Calculated properties

Co2LiSn (space group Fm-3m) was studied in HSE12s (remark: doubtful: a missing or small moment may come from starting with too little spin, or none), where its volume equals 12.4 Å³ per atom. AlB2P2As (space group Imm2) was studied in HSE06 hybrid DFT, where its volume equals 14.9 Å³ per atom. SnCsFBr2 (space group P21/m) (at 6 GPa) was studied in HSE03+SOC, where its volume equals 26.0 Å³ per atom. Within MACE-MPA-0 (machine-learned potential), AuCs2As (space group Cmcm) (remark: doubtful: it relaxed to a cell whose proportions differ from the given one's by over 8%) is found to have a volume of 39.3 Å³ per atom. Within DFT-LDA, MgCaS2 (space group P4/mmm) (+1.2% biaxial strain in the (001) plane) is found to have a volume of 19.9 Å³ per atom. ZnBeS2 (space group Pmc21) was studied in optB88-vdW, where its volume equals 17.1 Å³ per atom. Within r2SCAN+D3(BJ), Pt3TeS3Se2 (space group P3m1) is found to have a volume of 20.1 Å³ per atom. Measurements on LiInS2 (Pna21) find a volume of 22.43 Å³/atom (diffraction). LiInS2 (space group P-3m1) was studied in WC, where its volume equals 18.9 Å³ per atom.